{"formula": "TaNbO5", "sg": "Pm", "case": "-1.5% uniaxial strain along [001]", "xc": "CHGNet 0.3.0+D3(BJ) (machine-learned potential)", "atomic volume [A^3/atom]": 14.1}
{"formula": "SnPb4S5", "sg": "I4/mmm", "xc": "GGA-PBE", "atomic volume [A^3/atom]": 26.8}
{"formula": "MoSnS4", "sg": "P-6m2", "case": "+0.75% biaxial strain in the (0001) plane", "xc": "DFT-LDA", "atomic volume [A^3/atom]": 19.0}
{"formula": "Ta2YLuO8", "sg": "C2", "xc": "GGA-PBEsol", "atomic volume [A^3/atom]": 11.9}
{"formula": "SrAl2ZrO6", "sg": "R32", "xc": "GGA-PBE", "atomic volume [A^3/atom]": 10.6}
{"formula": "Sn2Al2O7", "sg": "C2/m", "xc": "r²SCAN", "atomic volume [A^3/atom]": 12.8}
{"formula": "Ti4C2Ge", "sg": "R3m", "xc": "DFT-LDA", "atomic volume [A^3/atom]": 14.1}
{"formula": "B2 GaCo", "sg": "Pm-3m", "experiment": "volume = 11.92 Å³/atom (diffraction)", "xc": "DFT-LDA", "atomic volume [A^3/atom]": 11.2}
{"formula": "Ni4ZrAs2", "sg": "P4_2/mnm", "case": "+1% biaxial strain in the (001) plane", "xc": "PET-MAD-S 1.6 (machine-learned potential)", "atomic volume [A^3/atom]": 13.3}
{"formula": "La4O3S3", "sg": "P2/m", "case": "at 3 GPa", "xc": "GGA-PBEsol", "atomic volume [A^3/atom]": 20.3}
{"formula": "NiPdGe2", "sg": "Pmc2_1", "case": "-2.25% uniaxial strain along [010]", "xc": "DFT-LDA", "atomic volume [A^3/atom]": 14.1}
{"formula": "B4SbAs3", "sg": "P-43m", "xc": "GFN1-xTB (tight binding)", "atomic volume [A^3/atom]": 13.8}
{"formula": "tetragonal RuTa", "case": "+2% biaxial strain in the (001) plane", "experiment": "unstrained RuTa (P4/mmm): volume = 15.37 Å³/atom (diffraction)", "xc": "MACE-MPA-0 (machine-learned potential)", "atomic volume [A^3/atom]": 16.2}
{"formula": "Ni2Co3Si10", "sg": "Immm", "case": "-1% biaxial strain in the (001) plane", "xc": "MACE-MPA-0 (machine-learned potential)", "atomic volume [A^3/atom]": 13.0}
{"formula": "Sr2NaSiBr", "sg": "P4mm", "xc": "r²SCAN", "atomic volume [A^3/atom]": 43.5}
{"formula": "ordered Sn1.5Si0.5C", "sg": "P3m1", "case": "at 2 GPa", "xc": "DFT-LDA", "atomic volume [A^3/atom]": 17.4}